Experimentally, unstrained BN (cubic (borazon), F-43m) has a density of 3.45 g/cm³ (single crystal). Experimentally, unstrained BN (cubic (fcc), F-43m) has a = 3.615 Å. DFT-PBEsol gives c-BN (-2% biaxial strain parallel to (111)) a length of lattice vector a of 3.564 angstrom, a D_calc of 3.643 g cm⁻³, a nearest-neighbor distance averaged over all atoms of 1.536 angstrom, a minimum first-shell coordination distance d_min of N of 1.536 angstrom, a maximum distance from N to its first-shell neighbors of 1.564 angstrom and a perpendicular strain ε⊥ along the (111) normal of 0.333 %.

DFT (r2SCAN) gives Ga2Ru3B2 [Cmmm, orthorhombic] an average volume per atom of 11.3 Å^3/atom.

HSEsol predicts that CaSr2NAs [Imma, orthorhombic] has a calculated E_gap of 1.04 eV.

HSE03 predicts that ordered MnGa0.5Al0.5 [P4/mmm, tetragonal] has an average DOS within approximately ±0.2 eV of the Fermi level of 0.377 states/eV per atom, a spin polarization near the Fermi level of -47.29 % and a maximum spin magnetic moment on a single atom of 3.502 μB.

rev-vdW-DF2 gives In3Al3S2Te4 [Cm] (on the lattice of In3Ga3S2Te4) a me* of 0.24 m₀.

In the lab, C20H8S2 (P21/c) at ambient pressure shows a volume of 10.75 Å³/atom (173 K, diffraction). HSE06+D3 gives C20H8S2 [P21/c] (at 2 GPa) an average volume per atom of 9.7 Å^3/atom.

DFT-PBEsol predicts that Ni2PdCu3Fe6 [P4/mmm, tetragonal] (-2.25% biaxial strain parallel to (001)) has a perpendicular strain ε⊥ along the (001) normal of 2.608 %.

HSE06+D3(BJ) gives C14H14B2N2O12Pt [P-1] (at 6 GPa) a calculated Eg^dir of 2.497 eV.